Calculated properties

At the vdW-DF-cx level, MgZn5Se3Te3 in P3m1 (+1.12% shear deformation between [11-20] and [0001]) shows a strain energy per atom of 0.147 meV per atom and a shear stress σs of 0.152 GPa.

At the PET-OMat-S (machine-learned potential) level, Pd4Ni2Ge3 in Amm2 shows a volume of 14 A^3/atom.

According to PBEsol, CoNiSi4 in C2/m (under biaxial strain of -0.8% in the (001) plane) has a unit cell dimension a of 12.41 Å, a length of lattice vector b of 3.739 Å, a c of 6.580 Å, a density of 5.073 g cm⁻³, an average nearest-neighbor distance of 2.288 Å and a shortest bond length from Ni to its first coordination sphere of 2.300 Å.

At the r²SCAN level, WMo2GeSi5 in Cm shows a volume of 14 A^3/atom.

According to PBEsol, Ba3SrTe4 in Pm-3m (-2% uniaxial strain along [110]) (remark: without LO-TO splitting) has an ω_max(Γ) of 115 cm⁻¹.

According to PET-OMat-S (machine-learned potential), LaGa2 in P6/mmm has a volume of 24 A^3/atom. When it is measured, the volume is 23.79 Å³/atom (diffraction).

According to GW (G₀W₀@PBE), HfZrSe4 in P-4m2 has a calculated Eg (direct) of 0.838 eV.

At the r2SCAN+D3(BJ) level, trigonal Te in P3121 shows a volume of 34 A^3/atom. In experiments on Te (P3121), the volume is 34.00 Å³/atom (diffraction).

According to PBE, edgarbaileyite (Hg6Si2O7) (-1% uniaxial strain parallel to [010]) has an average electron effective mass of 0.60 m_e.

According to LDA, CsCl-type RuAl has a density of states within about 0.2 eV of the Fermi energy of 0.768 states/eV per atom, an average vF of 5.724 10⁵ m/s and a relative energy vs. the P213 polymorph of -173.3 meV per atom.

At the HSEsol level, Na3PS2Se2 in Fmm2 shows a calculated electronic band gap of 2.4 eV.

According to PBEsol, Sc2GaN3 in P4/mmm has a volume of 11 A^3/atom.